{"compound": "Mg₂AgInS₄ (magnesium silver indium sulfide)", "space_group": "Cm", "method": "DFT-PBEsol", "mean electron effective mass [m_e]": 0.17}
{"compound": "Ga7AlS8", "space_group": "P3m1", "system": "-1% uniaxial strain along [11-20]", "method": "PET-MAD-S 1.6+D3(BJ) (machine-learned potential)", "lowest optical phonon at the zone centre (negative if imaginary) [cm⁻¹]": 14.36}
{"compound": "CaGa₂TiO₆ (calcium gallium titanium oxide)", "space_group": "R3", "method": "AM05", "mean electron effective mass [m_e]": 2.89}
{"compound": "NiSi (nickel silicide)", "space_group": "Pmmn", "system": "using the NiAl cell parameters", "method": "r²SCAN+SOC", "density of states within about 0.2 eV of the Fermi level [states/eV per atom]": 0.257, "mean Fermi velocity [10⁵ m/s]": 4.459}
{"compound": "ZnO (zinc oxide)", "space_group": "R3m", "system": "+4.5% uniaxial strain parallel to [0001]", "method": "PBEsol+D3(BJ)", "volume [Å³/atom]": 11.8, "measured": "unstrained ZnO (P63mc): volume 11.90 Å³/atom (298 K, diffraction)"}
{"compound": "ordered Sn₀.₁₂₅Si₀.₈₇₅", "space_group": "P4̄m2", "method": "rSCAN", "computed band gap [eV]": 0.44}
{"compound": "TiIrAl₂ intermetallic", "space_group": "Cmmm", "method": "DFT-r2SCAN", "density of states within about 0.4 eV of the Fermi level [states/eV per atom]": 0.591, "highest zone-centre vibration of the computed cell [cm⁻¹]": 389.6}
{"compound": "ordered In₀.₄Ga₀.₆N", "space_group": "R3m", "method": "DFT-r2SCAN", "mean electron effective mass [m_e]": 0.09}